| Compound | Space group | System | observed | Theory | Remark | Result |
|---|---|---|---|---|---|---|
| Ta2FeAl3 | R-3m | - | - | r²SCAN | - | mean energy of a set of vacancies 2.49 eV |
| Ba6Bi2Mg2Te5 | R-3m | - | - | r²SCAN+rVV10 | - | theoretical band gap 1.11 eV |
| HoNi4As2 | P42/mnm | - | - | r²SCAN | 4f levels left out | theoretical band gap 0.00 eV |
| (001) Mn3Rh4PdAgIn3 surface | P4/nmm | - | - | RPBE | - | adsorption energy of O by RPBE 0.76 eV; adsorption energy of CO by RPBE -0.64 eV; adsorption energy of O less that of CO by RPBE 1.40 eV |
| ZnMnO2 | R-3m | - | - | r²SCAN+U | - | net moment 0.00 μB/atom |
| KAgSe | P63/mmc | - | - | r²SCAN | - | shear modulus 18 GPa; Young's modulus 46 GPa |
| K2BaO2 | P-3m1 | - | - | HSE | - | theoretical band gap 3.63 eV |
| Li2BaAl2O2N2 | P42/m | - | - | r²SCAN | - | net moment 0.00 μB/atom |
| Bi2(SO3)(SO4)2 | Cc | - | - | HSE | - | theoretical least direct gap 5.16 eV; theoretical band gap with spin-orbit coupling 4.20 eV |
| BiSb3Te6 | R-3m | - | BiSb3Te6 (alloy, R-3m): band gap = 0.17 eV (FTIR absorption edge) | r²SCAN+rVV10 | - | theoretical band gap 0.37 eV |
| Ba3PtO4 | I4/mmm | - | - | r²SCAN | - | density 7.65 g/cm³; energy above competing phases 44 meV/atom; cohesive energy 5.18 eV/atom |
| (0001) Ca3Si8H surface | R-3m | - | - | RPBE | on (0001), O next to Ca, H to Si | energy of H2O's fragments side by side in RPBE -1.24 eV |
| TaV2O6 | P1 | - | - | r²SCAN+U | - | shear modulus 76 GPa; Young's modulus 195 GPa |
| Fe2TcIn | I4/mmm | - | - | r²SCAN | - | shear modulus 64 GPa; Young's modulus 167 GPa |
| Co2Ni5Al | P4/mmm | - | - | r²SCAN | - | largest atomic moment 2.09 μB; magnetisation 0.86 T; size of the spin polarisation at Fermi level 67 %; lead of parallel spins over the best other order 16 meV per magnetic atom |
| PbHg10Ge4Te20 | I-4 | (120) surface | - | r²SCAN | - | surface energy 0.22 J/m2 |